DFT results

hexagonal Mn₃Ge in P6₃/mmc, no. 194 by SevenNet-0 (machine-learned potential) => wavenumber of the lowest-lying optical phonon at the Brillouin zone centre (negative if imaginary) 64.52 cm⁻¹
Sr3V2O8 in R-3m, +1.5% biaxial strain in the (10-10) plane by r²SCAN => strain-induced change in total energy 3.359 meV/atom, average in-plane normal stress (+ tensile, − compressive) 2.459 GPa
beta-InSe in P6₃/mmc, no. 194, -0.5% strain applied along the [112̄0] axis by LDA+SOC => calculated minimum direct energy gap 0.230 eV [measured: unstrained InSe (P63/mmc): band gap 1.28 eV]
CuAlCl4 in I-4 by r²SCAN => wavenumber of the lowest-lying optical phonon at the Brillouin zone centre (negative if imaginary) 59.70 cm⁻¹, lattice thermal conductivity (κxx + κyy + κzz)/3 at room temperature 0.598 W/(m·K), in-plane (⊥ c) lattice thermal conductivity at room temperature 0.485 W/(m·K), c-axis lattice thermal conductivity at room temperature 0.825 W/(m·K), average κL at room temperature (isotopically pure) 0.597 W/(m·K)
monoclinic ScInZn₂Rh₂O₈ in C2/m, no. 12 by HSE => average distance d_avg from Sc to the 6 nearest atoms 2.100 angstrom, average distance d_avg from In to the 6 nearest atoms 2.144 angstrom
rhombohedral Si₃C in R3m, no. 160, at 2.5 GPa by GGA-PBEsol => calculated band gap 0.00 eV
monoclinic FrGaS₂ in C2/c, no. 15 by r²SCAN => lattice parameter a 7.585 angstrom, lattice parameter b 12.60 angstrom, lattice parameter c 5.947 angstrom, ρ 4.521 g cm⁻³, mean nearest-neighbour (NN) spacing 2.657 angstrom, conventional unit-cell parameter β 112.7 degrees
monoclinic MgSiN₂ in Cm, no. 8 by r²SCAN => V/N 10.6 Å^3/atom